| Crystal | Symmetry | Functional | Result | experimental value |
|---|---|---|---|---|
| C8H11N3O4Zn | P-1 | r2SCAN+rVV10 shifted to the HSE06 gap | n(589 nm) at 28° from the b axis 1.53; refractive index at 589 nm for light polarized at 49° to a 1.78; RI at 589 nm (33° from the c axis) 1.81 | - |
| InGaTe3 | P21/c | r2SCAN+rVV10 shifted to the HSE06 gap | refractive index at 589 nm for light polarized at 13° to a 3.70; refractive index nb at 589 nm 3.65; RI at 589 nm (20° from the c axis) 3.95 | - |
| AlAsO4 | C2221 | r2SCAN shifted to the HSE06 gap | RI at 589 nm (along a) 1.55; refractive index nb at 589 nm 1.55; refractive index along the c axis at 589 nm 1.57 | AlAsO4 (alarsite, P3121): refractive index = 1.596 (at 589 nm, in the basal plane); AlAsO4 (alloy, P42/mnm): refractive index = 1.95 (at 589 nm, along c) |
| Hf3N4 | Pnma | r2SCAN shifted to the HSE06 gap | RI at 589 nm (along a) 2.96; refractive index nb at 589 nm 3.10; refractive index along the c axis at 589 nm 3.14 | - |
| K4In2Si8O21 | P21/c | r2SCAN shifted to the HSE06 gap | refractive index at 589 nm for light polarized at 16° to a 1.56; refractive index nb at 589 nm 1.57; RI at 589 nm (54° from the c axis) 1.58 | - |
| C28H12F4N4O2S2 | P-1 | r2SCAN+rVV10 shifted to the HSE06 gap | RI at 589 nm (34° from the c axis) 1.81; refractive index at 589 nm for light polarized at 38° to a 1.57; n(589 nm) at 35° from the b axis 2.15 | - |
| Na2PoO2(OH)4 | C2/c | r2SCAN+rVV10 shifted to the HSE06 gap | RI at 589 nm (42° from the c axis) 1.78; refractive index nb at 589 nm 1.81; refractive index at 589 nm for light polarized at 37° to a 1.83 | - |
| KFe2PdCl8 | C2/m | r2SCAN+U+rVV10 shifted to the HSE06 gap | refractive index nb at 589 nm 0.20; RI at 589 nm (4° from the c axis) 1.99; refractive index at 589 nm nearly normal to the bc plane 2.25 | - |
| C7H6BNO2 | Fdd2 | r2SCAN+rVV10 shifted to the HSE06 gap | RI at 589 nm (along a) 1.73; refractive index nb at 589 nm 2.13; refractive index along the c axis at 589 nm 1.77 | - |
| C12H15BN2 | P21/m | r2SCAN+rVV10 shifted to the HSE06 gap | refractive index nb at 589 nm 1.56; refractive index at 589 nm nearly normal to the bc plane 1.90; RI at 589 nm (4° from the c axis) 1.92 | - |
| Rb2OsBr5Cl | I4mm | r2SCAN+rVV10 shifted to the HSE06 gap | ordinary refractive index at 589 nm 2.15; refractive index along the c axis at 589 nm 2.32 | - |
| Tl2HgUBr6 | P1 | r2SCAN+U shifted to the HSE06 gap | refractive index at 589 nm for light polarized at 11° to a 1.94; n(589 nm) at 13° from the b axis 1.97; principal refractive index at 589 nm (axis nearly normal to the ab plane) 1.99 | - |
| CsRh(SO4)2 | P-3 | r2SCAN shifted to the HSE06 gap | ordinary refractive index at 589 nm 1.79; refractive index along the c axis at 589 nm 1.78 | - |
| perovskite SrTaO2N | I4/mcm | r2SCAN shifted to the HSE06 gap | ordinary refractive index at 589 nm 2.48; refractive index along the c axis at 589 nm 3.42 | - |
| Tl3PdF6 | I4/m | r2SCAN shifted to the HSE06 gap | ordinary refractive index at 589 nm 2.27; refractive index along the c axis at 589 nm 2.48 | - |
| Cr(BF4)F | C2/c | r2SCAN+U shifted to the HSE06 gap | index of refraction for 589 nm light polarized perpendicular to the bc-plane 1.36; refractive index nb at 589 nm 1.36; refractive index along the c axis at 589 nm 1.40 | - |
| Ta12WO33 | C2 | r2SCAN shifted to the HSE06 gap | refractive index nb at 589 nm 2.08; refractive index at 589 nm for light polarized at 21° to a 2.11; RI at 589 nm (55° from the c axis) 2.15 | - |
| Sr2Y2Cu2O7 | Ima2 | r2SCAN shifted to the HSE06 gap | RI at 589 nm (along a) 1.96; refractive index nb at 589 nm 2.36; refractive index along the c axis at 589 nm 2.35 | - |
| Na3Rh2PuS6 | C2/m | r2SCAN shifted to the HSE06 gap | n(589 nm) at 43° from the b axis 2.69; RI at 589 nm (24° from the c axis) 2.72; refractive index at 589 nm for light polarized at 36° to a 3.05 | - |
| V2O3F | C2 | r2SCAN+U shifted to the HSE06 gap | refractive index nb at 589 nm 3.09; RI at 589 nm (46° from the c axis) 3.12; refractive index at 589 nm for light polarized at 25° to a 3.55 | - |
| AcPaMo2O8 | I-4 | r2SCAN+U shifted to the HSE06 gap | ordinary refractive index at 589 nm 3.20; refractive index along the c axis at 589 nm 2.88 | - |
| TiO(SO4) | Pnma | r2SCAN shifted to the HSE06 gap | RI at 589 nm (along a) 1.85; refractive index nb at 589 nm 2.01; refractive index along the c axis at 589 nm 1.88 | - |
| CuTiF6 | C2/c | r2SCAN shifted to the HSE06 gap | index of refraction for 589 nm light polarized perpendicular to the bc-plane 1.58; refractive index nb at 589 nm 1.61; refractive index along the c axis at 589 nm 1.61 | - |
| Ba2Y3Si2O8F5 | Pba2 | r2SCAN shifted to the HSE06 gap | RI at 589 nm (along a) 1.68; refractive index nb at 589 nm 1.71; refractive index along the c axis at 589 nm 1.68 | - |